Calculated properties

| Formula | Space group | Case | Functional | Remark | Result | expt. |
|---|---|---|---|---|---|---|
| InBi₂Se₄ | R-3m | - | r2SCAN+rVV10 | - | elastic stiffness constant C33 42.11 GPa; elastic stiffness constant C44 20.72 GPa; νH 0.340 | - |
| SrScPt₂Ga₂ | P-3m1 | - | vdW-DF2 | - | elastic stiffness constant C33 79.71 GPa; elastic stiffness constant C44 17.24 GPa; νH 0.364; polycrystalline longitudinal sound velocity 3.450 km/s; shear sound speed (polycrystalline) 1.596 km/s; Debye temperature from elastic constants 189.5 K | - |
| KCdN₃O₆ | R3 | - | vdW-DF-cx | - | elastic stiffness constant C33 44.31 GPa; elastic stiffness constant C44 20.85 GPa; νH 0.322; polycrystalline longitudinal sound velocity 4.080 km/s; shear sound speed (polycrystalline) 2.092 km/s; Debye temperature from elastic constants 291.7 K | - |
| TlMgBiI₆ | P312 | - | GGA-PBEsol | - | elastic stiffness constant C33 15.15 GPa; elastic stiffness constant C44 6.99 GPa; νH 0.337; polycrystalline longitudinal sound velocity 2.062 km/s; shear sound speed (polycrystalline) 1.023 km/s; Debye temperature from elastic constants 98.60 K | - |
| Ge3Si3N8 | P-6 | - | r2SCAN meta-GGA | - | elastic stiffness constant C33 499.1 GPa; elastic stiffness constant C44 89.80 GPa; νH 0.292; HV (empirical estimate) 16.18 GPa; polycrystalline longitudinal sound velocity 9.169 km/s; shear sound speed (polycrystalline) 4.970 km/s | - |
| HfZr₂In | P4/mmm | - | GGA-PBEsol | - | elastic stiffness constant C33 156.4 GPa; elastic stiffness constant C44 82.35 GPa; νH 0.275; polycrystalline longitudinal sound velocity 4.458 km/s; shear sound speed (polycrystalline) 2.485 km/s; Debye temperature from elastic constants 297.4 K | - |
| CO₂ | P4₂/mnm | under an applied pressure of 4 GPa | DFT-LDA | - | elastic stiffness constant C33 56.60 GPa; elastic stiffness constant C44 23.54 GPa; νH 0.338 | CO2 (Pa-3) at ambient pressure: Poisson's ratio 0.26 (80 K) |
| ZnSe | P4₂/mnm | - | GGA-PBEsol | - | elastic stiffness constant C33 114.0 GPa; elastic stiffness constant C44 21.50 GPa; νH 0.352; polycrystalline longitudinal sound velocity 4.107 km/s; shear sound speed (polycrystalline) 1.963 km/s; Debye temperature from elastic constants 229.1 K | ZnSe (F-43m): Poisson's ratio 0.29, longitudinal speed of sound 4.27 km/s (298 K), transverse speed of sound 2.46 km/s, Debye temperature 276 K (calorimetric, T→0 limit from published cryogenic heat capacities) |
| Sc₆Sn₂As | P-62m | - | GGA-PBEsol | - | elastic stiffness constant C33 94.42 GPa; elastic stiffness constant C44 56.64 GPa; νH 0.275; polycrystalline longitudinal sound velocity 5.290 km/s; shear sound speed (polycrystalline) 2.945 km/s; Debye temperature from elastic constants 350.7 K | - |
| CsZn₄P₂As | P4/mmm | - | DFT-LDA | - | elastic stiffness constant C33 69.02 GPa; elastic stiffness constant C44 31.34 GPa; νH 0.236; polycrystalline longitudinal sound velocity 4.148 km/s; shear sound speed (polycrystalline) 2.438 km/s; Debye temperature from elastic constants 294.4 K | - |
| PbGeSi₄N₈ | I-4 | - | GGA-PBEsol | - | elastic stiffness constant C33 267.6 GPa; elastic stiffness constant C44 139.0 GPa; νH 0.297; polycrystalline longitudinal sound velocity 7.993 km/s; shear sound speed (polycrystalline) 4.295 km/s; Debye temperature from elastic constants 641.5 K | - |
| Hf₂Ni₂GaBi | P-4m2 | - | GGA-PBEsol | - | elastic stiffness constant C33 250.2 GPa; elastic stiffness constant C44 69.75 GPa; νH 0.265; polycrystalline longitudinal sound velocity 4.519 km/s; shear sound speed (polycrystalline) 2.557 km/s; Debye temperature from elastic constants 323.7 K | - |
| LaAu₄Al₃ | P4/mmm | - | r2SCAN meta-GGA | - | elastic stiffness constant C33 170.3 GPa; elastic stiffness constant C44 26.64 GPa; νH 0.370; polycrystalline longitudinal sound velocity 3.670 km/s; shear sound speed (polycrystalline) 1.669 km/s; Debye temperature from elastic constants 206.2 K | - |
| Ir5Cu | P4/mmm | - | GGA-PBEsol | - | elastic stiffness constant C33 442.7 GPa; elastic stiffness constant C44 209.3 GPa; νH 0.263; polycrystalline longitudinal sound velocity 5.286 km/s; shear sound speed (polycrystalline) 2.999 km/s; Debye temperature from elastic constants 414.9 K | - |
| Mg₂ZrNi₄Ge | P4/mmm | - | GGA-PBEsol | - | elastic stiffness constant C33 147.5 GPa; elastic stiffness constant C44 48.54 GPa; νH 0.368; polycrystalline longitudinal sound velocity 5.195 km/s; shear sound speed (polycrystalline) 2.376 km/s; Debye temperature from elastic constants 333.1 K | - |
| UNiSb | P6₃/mmc | - | GGA-PBEsol | - | elastic stiffness constant C33 169.7 GPa; elastic stiffness constant C44 89.18 GPa; highest spin magnetic moment among all atomic sites 1.712 μ_B; νH 0.382 | - |
| Ni₂CuGa | P4/mmm | - | r2SCAN meta-GGA | - | elastic stiffness constant C33 231.9 GPa; elastic stiffness constant C44 126.6 GPa; νH 0.313; polycrystalline longitudinal sound velocity 5.673 km/s; shear sound speed (polycrystalline) 2.961 km/s; Debye temperature from elastic constants 439.1 K | - |
| TiNbAs | P4/nmm | - | GGA-PBEsol | - | elastic stiffness constant C33 287.2 GPa; elastic stiffness constant C44 66.51 GPa; νH 0.292; polycrystalline longitudinal sound velocity 5.994 km/s; shear sound speed (polycrystalline) 3.249 km/s; Debye temperature from elastic constants 428.1 K | - |
| SrH₂S₂ | P-3m1 | - | DFT-LDA | - | elastic stiffness constant C33 25.19 GPa; elastic stiffness constant C44 6.57 GPa; νH 0.345 | - |
| RbAuC₂ | P4/mmm | - | SOGGA11 | doubtful: it relaxed to a cell whose proportions differ from the given one's by over 8% | elastic stiffness constant C33 273.6 GPa; elastic stiffness constant C44 1.53 GPa; νH 0.289 | - |
| PbHg₂Te₃ | P-3m1 | - | GGA-PBEsol | - | elastic stiffness constant C33 71.67 GPa; elastic stiffness constant C44 23.03 GPa; νH 0.344; polycrystalline longitudinal sound velocity 2.870 km/s; shear sound speed (polycrystalline) 1.399 km/s; Debye temperature from elastic constants 152.4 K | - |
| CsLi₂Cl₃ | P-4m2 | - | AM05 | - | elastic stiffness constant C33 24.12 GPa; elastic stiffness constant C44 12.70 GPa; νH 0.287; polycrystalline longitudinal sound velocity 3.457 km/s; shear sound speed (polycrystalline) 1.889 km/s; Debye temperature from elastic constants 211.3 K | - |
| TaIr₃Al₂ | P4/mmm | - | GGA-PBEsol | - | elastic stiffness constant C33 418.1 GPa; elastic stiffness constant C44 161.1 GPa; νH 0.271; polycrystalline longitudinal sound velocity 5.369 km/s; shear sound speed (polycrystalline) 3.011 km/s; Debye temperature from elastic constants 413.0 K | - |
| BeSc₂SiN₄ | I-42m | - | HSE06 hybrid DFT | - | elastic stiffness constant C33 267.7 GPa; elastic stiffness constant C44 51.56 GPa; νH 0.357; polycrystalline longitudinal sound velocity 8.458 km/s; shear sound speed (polycrystalline) 3.987 km/s; Debye temperature from elastic constants 594.8 K | - |